compound & symmetry & system & measured & functional & mean atomic volume [Å^3/atom] \\
\hline
PtN2O7 & P-1 & - & - & r²SCAN+rVV10 & 12.7 \\
PdTiO3 & R-3 & - & - & r²SCAN+U & 11.3 \\
LiCrB2O5(OH) & C2 & - & - & r²SCAN+U & 7.5 \\
KCu2Ni2S3 & Pmm2 & - & - & r2SCAN meta-GGA & 16.8 \\
iron trifluoride & Pnma, no. 62 & - & FeF3 (R-3c): volume = 12.98 Å³/atom (diffraction) & r²SCAN+U & 10.7 \\
RhSbSe & Pmn21 & no spin & - & r²SCAN+rVV10 & 20.6 \\
In$_2$NbO$_3$ & Cmcm, no. 63 & - & - & r2SCAN meta-GGA & 17.9 \\
P$_4$PtSi$_2$ & P2/m, no. 10 & - & - & r²SCAN+rVV10 & 19.1 \\
IrMoNiSi$_2$ & I4/mmm, no. 139 & - & - & r2SCAN meta-GGA & 13.2 \\
Cs$_2$Si$_4$Sr & R3, no. 146 & - & - & r2SCAN meta-GGA & 34.0 \\
bismuth(III) oxide & P3$_1$21, no. 152 & - & Bi2O3 (P-421c): volume = 16.88 Å³/atom (diffraction) & r2SCAN meta-GGA & 19.4 \\
Sc6Ir2B & P4/mmm & - & - & r2SCAN meta-GGA & 18.7 \\